First-principles data

r²SCAN predicts that ordered In0.5Al0.5P0.75As0.25 in Amm2 has a volume of 23.5 Å³ per atom.

MACE-MPA-0+D3(BJ) (machine-learned potential) predicts that Ge2 O4 S2 Sn1 in P1 has a volume of 17.6 Å³ per atom.

PBEsol predicts that C1 Hf1 Si1 Ti1 in Pmn2_1 has a volume of 13.5 Å³ per atom.

In experiments on TiAu (Pm-3m), the volume is 17.23 Å³/atom (diffraction). PBEsol gives B19 TiAu a volume of 16.2 Å³ per atom.

r²SCAN gives ordered In0.5Ga0.5As in P3m1 a volume of 25.6 Å³ per atom.

SevenNet-l3i5 (machine-learned potential) predicts that Co2 Mn1 Mo1 P2 in Pmn2_1 has a volume of 11.7 Å³ per atom.

Measurements on PtSi (Pnma) find a volume of 14.95 Å³/atom (diffraction). PET-OMat-S (machine-learned potential) predicts that MnP-type PtSi has a volume of 15.3 Å³ per atom.

PBEsol gives TiNbRh5Cu2Al5 in P4mm a volume of 13.5 Å³ per atom.